Calculated properties

Formula  Space group  Case  experiment  Method  Remark  Result
GaGeInS  I2_12_12_1, No. 24  -  -  r2SCAN meta-GGA  -  density ρ 4.84 g/cm^3; decomposition energy ΔE_d (compound minus competing phases) 41 meV per atom; E_coh 3.35 eV atom⁻¹
B6C2La3N  C2/m, No. 12  -  -  r2SCAN meta-GGA  -  formation enthalpy -0.68 eV atom⁻¹
Co2Lu  P6_3/mmc, No. 194  -  -  r2SCAN meta-GGA  -  net spin moment 0.86 μB/atom
Mg2SiSe4  Pnma  (100) surface  -  r2SCAN meta-GGA  -  surface energy σ 0.33 J/m2
GeTe4Y5  I4/m, No. 87  -  -  r2SCAN+rVV10  -  density ρ 6.03 g/cm^3; decomposition energy ΔE_d (compound minus competing phases) 13 meV per atom; E_coh 5.12 eV atom⁻¹; DOS at the Fermi level 0.46 per eV per atom
GaO6Y3  Cmc2_1, No. 36  -  band gap = 5.49 eV (powder, UV-visible absorption)  DD-RSH-CAM  -  computed electronic band gap from the dielectric-dependent range-separated hybrid DD-RSH-CAM 6.85 eV
YAM (Al2O9Y4)  -  compare: mixture  -  RPBE against the same mixture relaxed again  -  energy above the competing-phase mixture (RPBE) -27 meV per atom
GdHg5(131) slab  Cmmm, No. 65  -  -  r2SCAN meta-GGA  -  surface energy σ 0.52 J/m2
Ti10Ga3As3  P-62m  -  -  r2SCAN meta-GGA  -  volume per atom 16.0 Å3/atom
Hf5Zr5Ga6  Amm2  -  -  r2SCAN meta-GGA  the magnetic order is undecided  largest local moment 0.15 μB; saturation magnetization 0.05 T; abs((N_↑ − N_↓)/(N_↑ + N_↓)) at E_F 0.00 %
Ge6N11Sc3  P4bm, No. 100  -  -  r2SCAN+rVV10  -  formation enthalpy -0.58 eV atom⁻¹
Mo2O6Ta  P4_2/mnm, No. 136  -  -  HSE06 hybrid DFT  -  computed minimum direct band gap 1.18 eV